Computed values

According to DFT (r2SCAN), Zn-site Al (Al<sub>Zn</sub>) (next to 4 Se) in Mg<sub>2</sub>Zn<sub>2</sub>SSe<sub>3</sub> (P3m1) (dopant: Al, 12.5%) has an a of 4.086 Å, a lattice constant c of 13.17 Å, an average distance from the impurity site to the 4 nearest atoms of 2.444 Å and an atomic volume change ΔΩ/Ω<sub>0</sub> of 0.980 %.
According to DFT (PBE), Ga<sub>4</sub>AlP<sub>2</sub>As<sub>3</sub>(100) surface (I-4m2) (slab thickness = 5.9 Å) has a VBM depth below vacuum of 5.2 eV.
Experiment gives CdTe (P63mc) a band gap of 1.47 eV (film, UV-Vis absorption). According to DFT-LDA, wurtzite CdTe (P6<sub>3</sub>mc) has a calculated energy gap of 0.6 eV.
According to DFT (r2SCAN), As-site P (P<sub>As</sub>) in zinc-blende BAs (substituted fraction x = 1/27) has an a of 4.777 Å, an average distance from the impurity site to the 4 nearest atoms of 1.995 Å and an atomic volume change ΔΩ/Ω<sub>0</sub> of -0.594 %.